Calculated properties

Crystal & Space group & System & Theory & Cell volume per atom [Å^3/atom] & measured \\
\hline
rutile SnO2 & P42/mnm & -3% uniaxial strain along [001] & rigid-ion Morse (force field) & 11.8 & unstrained SnO2 (P42/mnm): volume = 11.91 Å³/atom (diffraction) \\
PtPdSi & P4/nmm & - & DFT-PBE & 15.7 & - \\
NiZnAl2 & P2_1/m & -1% biaxial strain in the (010) plane & DFT-PBE & 14.2 & - \\
Cd4P6ICl & C2 & -0.8% biaxial strain in the (010) plane & CHGNet 0.3.0 (machine-learned potential) & 24.1 & - \\
ScIn2AlO6 & Cm & +1% uniaxial strain along [100] & MACE-MPA-0 (machine-learned potential) & 13.1 & - \\
Ba2Ni5Ge4 & C2/m & - & PET-OMat-S (machine-learned potential) & 19.4 & - \\
Ge3Si3N8 & Pm & -0.75% biaxial strain in the (100) plane & PET-MAD-S 1.6 (machine-learned potential) & 11.2 & - \\
TlGaSeTe & P-6m2 & - & PBE+D3(BJ) & 29.8 & - \\
Ti3V2N5 & R-3m & at 20 GPa & PET-MAD-S 1.6 (machine-learned potential) & 8.6 & - \\
Ta6NbC7 & R-3m & +1% biaxial strain in the (0001) plane & DFT-PBEsol & 11.1 & - \\
Al & - & at 6 GPa & rSCAN & 15.1 & Al (Fm-3m) at ambient pressure: volume = 16.60 Å³/atom (diffraction) \\
δ-MoN & P63mc & - & DFT-r2SCAN & 10.1 & volume = 10.01 Å³/atom (diffraction) \\
Re3Ir & I4/mmm & - & DFT-PBE & 14.8 & - \\
In5AlN6 & Cm & +0.75% uniaxial strain along [100] & DFT (LDA) & 14.4 & - \\
Y2FeAlO6 & P4/mmm & - & PET-OMat-S (machine-learned potential) & 10.5 & - \\
Fe3Co3AsP2 & Pm & - & MACE-MPA-0 (machine-learned potential) & 11.3 & - \\
NaNbN2 & R-3m & - & DFT-PBEsol & 11.8 & - \\
Ga2AlB2N5 & Imm2 & -2.4% biaxial strain in the (001) plane & rVV10 & 8.8 & - \\
CdSnP2 & R3m & -1.6% uniaxial strain along [1-100] & DFT (LDA) & 24.6 & - \\
SiSn & P3m1 & - & SCAN & 26.9 & - \\
α-GeS & - & -2% uniaxial strain along [001] & DFT (LDA) & 18.7 & unstrained GeS (Pnma): volume = 20.48 Å³/atom (diffraction) \\
zinc-blende GaN & F-43m & - & GFN1-xTB (tight binding) & 12.9 & GaN (P63mc): volume = 11.52 Å³/atom (diffraction) \\
Cd6Se5Te & R3 & +1% uniaxial strain along [0001] & PET-OMAD-S (machine-learned potential) & 29.2 & - \\
Lu2ScAlO6 & P4/mmm & - & MACE-MPA-0 (machine-learned potential) & 11.2 & - \\